Benchmark for CsTmP4O12·6H2O (C2/c)

### Volume
| source | value | notes |
|---|---|---|
| lab | 11.15 Å³/atom | diffraction |
| r2SCAN meta-GGA | 10.99 Å³/atom | calculated |